DFT results

| Crystal | Symmetry | System | Functional | Remark | Result | experiment |
|---|---|---|---|---|---|---|
| Mg4WTe3O16 | C2 | biaxial ε_∥ = -1%, (001) plane | RS-DDH | - | calculated smallest direct gap 5.123 eV | - |
| delta-GaSe | P63mc | +2.4% strain along [1-100], no Poisson relaxation | SOGGA11 | - | calculated electronic band gap 1.21 eV | GaSe (P63mc): band gap 3.5 eV (film, 1 layer, 77 K, scanning tunnelling spectroscopy) |
| SnSeO | P31 | - | DFT (r2SCAN) | - | lattice parameter along the a axis 6.170 Å; unit cell dimension c 6.920 Å; calculated density 4.667 g/cm³; average nearest-neighbor distance 2.147 Å; minimum first-shell coordination distance d_min of Sn 1.961 Å; longest Sn–X distance (X = first-shell neighbor) 1.978 Å | - |
| Na2YSbO4 | P2/m | - | OFR2 | - | ΔH_f -2.09 eV atom⁻¹ | - |
| Sc2TiN3 | I4/mmm | - | DFT (PBEsol) | - | average volume per atom 10.4 Å³/atom | - |
| C6H2Br2N2O | P212121 | at 3 GPa | r²SCAN+D3(BJ) | doubtful | m_h* (harmonic average over directions) 8.753 m0 | - |
| rutile VO2 | P42/mnm | -2.25% [110] uniaxial strain | revTPSS | - | net spin moment 0.33 μB per atom | - |
| C10H6Cl2CuI4N2 | P-1 | - | rVV10 | - | ΔH_f -0.11 eV atom⁻¹ | - |
| Mo3V2 | P4/mmm | cell parameters taken from Mo3Cr2 | BEEF-vdW | - | D(E) averaged from about 0.2 eV below to about 0.2 eV above E_F 0.644 states/eV per atom | - |
| PbS2O8 | C2/m | - | HSE06+BSE | - | exciton binding energy (lowest direct state) 1.163 eV; photon energy of the first optically allowed exciton resonance 1.833 eV | - |
| KTlIn2Cl4 | P2/m | - | DFT (PBEsol) | - | mean K-site bond distance (CN = 6) 3.118 Å | - |
| Hg3Zn3Se4Te2 | Cm | +1.6% biaxial strain in the (100) plane, other dimensions held | SG4 | - | strain energy E_s 4.549 meV per atom; half-trace of the in-plane stress tensor (compression negative) 1.688 GPa | - |
| La3Mg4Lu | P4/mmm | biaxial ε_∥ = +1.5%, (001) plane | MACE-MPA-0 (machine-learned potential) | - | average volume per atom 30.2 Å³/atom | - |
| BaSrAu3 | Amm2 | at p = 6 GPa | DFT (r2SCAN) | - | lattice parameter along the a axis 4.632 Å; b-axis length 3.942 Å; unit cell dimension c 28.54 Å; calculated density 10.40 g/cm³; average nearest-neighbor distance 2.942 Å; minimum first-shell coordination distance d_min of Au 2.664 Å | - |
| Ca3GeO5 | P-43m | (001)-plane biaxial strain: -1.5%, cell clamped out of plane | rSCAN | - | calculated smallest direct gap 3.312 eV | - |
| YHf2NbO8 | I-4m2 | - | DFT (PBEsol) | - | average volume per atom 13.4 Å³/atom | - |